| compound | space group | case | functional | calculated lowest direct band-gap energy E_dir [eV] | lab value |
|---|---|---|---|---|---|
| Al₅P₄As | I4̄, tetragonal | (100) surface, film thickness 17.6 Å | HSE06 | 1.663 | - |
| rutile titanium dioxide | - | (001) surface, film thickness 4.4 Å | HSEsol | 2.916 | bulk TiO2 (rutile, P42/mnm): smallest direct gap 3.2 eV |
| In₃GaSe₄ | Cm, monoclinic | two-dimensional structure, 2 ML | HSE06@PBE | 1.747 | - |
| SnO2 | P3121 | (0001) surface, 8.3 Å film | HSE06 | 3.398 | bulk SnO2 (P42/mnm): band gap 3.5 eV (approximate) |
| H4MgCdO4 | C2/m | sheet, 1 layer | HSE06@PBE | 4.271 | - |
| Ga2AlN3 | P3m1 | (11-20) surface, 6.3 Å film | PBEsol | 1.984 | Ga2AlN3 (alloy, P63mc): band gap 4.09 eV (film, photoluminescence peak) |
| epsilon-iron monosilicide | - | - | BLYP | 0.184 | smallest direct gap 0.07 eV (cubic FeSi (B20), single crystal, 7 K, spectroscopic ellipsometry) |
| zinc-blende CdSe | F-43m | - | HSE06@PBE | 1.373 | band gap 1.71 eV (zinc blende) |
| lithium thioindate (LiInS₂) | R3m, rhombohedral | (112̄0) surface, film thickness 7.5 Å | PBE+D3 | 2.530 | bulk LiInS2 (orthorhombic, Pna21): band gap 3.57 eV (direct) |
| 4H-silicon carbide | P6₃mc, hexagonal | (101̄0) surface, 10.7 Å film with H-terminated surfaces | HSE06 | 3.616 | bulk SiC (3C, F-43m): smallest direct gap 6.0 eV (298 K) |
| Hf₂ZrS₆ | P3̄1m, trigonal | two-dimensional structure, 2 ML | PBE+D3(BJ) | 1.565 | - |
| Li₅Cl₃Br₂ | R3̄m, rhombohedral | (112̄0) surface, film thickness 7.2 Å | HSE06 | 5.846 | - |
| Sb₄SeSTe₄ | Pm, monoclinic | two-dimensional structure, number of layers: 1 | HSE06 | 1.248 | - |
| CuPt-ordered Ga₂PAs | - | - | HSE06@PBE | 1.501 | GaP0.5As0.5 (alloy, F-43m): smallest direct gap 2.04 eV (polycrystal, 1e+17 carriers per cm³, 300 K, electroreflectance) |
| Ga₄AlP₅ | Imm2, orthorhombic | (100) surface, film thickness 7.8 Å | PBEsol | 1.286 | - |
| GaAlAsSb | Cm | (010) surface, 10.5 Å film | HSE06@PBE | 1.553 | - |